Simulation summary

CuY2S3 in P-3m1 / r²SCAN (remark: doubtful) / bulk resistivity × MFP, c direction 283.4 10⁻¹⁶ Ω m²
tetragonal NbTiSi in I4/mmm, keeping the HfTiSi lattice / PBEsol / lowest optical phonon frequency at Γ (imaginary shown as negative) 112.4 cm^-1
monoclinic GaAl3N3As in Pm, +0.8% axial strain in the [100] direction / PET-OMat-S (machine-learned potential) (remark: without LO-TO splitting) / highest phonon wavenumber at q = 0 (without LO–TO splitting) 708 cm^-1
Ru4NiAu in P4/mmm / r²SCAN (remark: without LO-TO splitting) / highest phonon wavenumber at q = 0 (without LO–TO splitting) 256 cm^-1
rhombohedral RbNaLiSb in R3m / PBEsol / elastic constant C44 3.99 GPa / Voigt-Reuss-Hill Poisson ratio ν_VRH 0.238 / polycrystalline longitudinal sound velocity 2.962 km/s / polycrystalline shear wave velocity 1.736 km/s / Debye characteristic temperature from elastic data 175.8 K
MgZn3S3Se in Amm2, -1% biaxial strain in the (001) plane / HSE06 / theoretical bandgap 3.09 eV
monoclinic LaCuSe2 in C2/m / r²SCAN / K0 53 GPa
NbAgCo3Ni in R3m, +1.5% biaxial strain in the (0001) plane / vdW-DF-cx / density of states N(E) averaged over approximately EF ± 0.2 eV 1.124 states/eV per atom / electron spin polarization in an energy window around EF -47.87 % / largest atomic spin magnetic moment 1.016 μ_B
rhombohedral Mg6SeTe5 in R3 / LDA / enthalpy of formation -0.87 eV per atom
monoclinic AgAlSiTe2Se2 in C2 / r2SCAN+D4 / highest Γ-point phonon frequency of the simulation cell 390.5 cm^-1
rhombohedral Ag2PbCdCl6 in R3 / r²SCAN / enthalpy of formation -1.07 eV per atom
CuAu-ordered copper indium disulfide, biaxial ε∥ = +1%, (100) plane / PBEsol / average volume per atom 21.0 Å3/atom [expt.: unstrained CuInS2 (I-42d): volume 21.22 Å³/atom (diffraction)]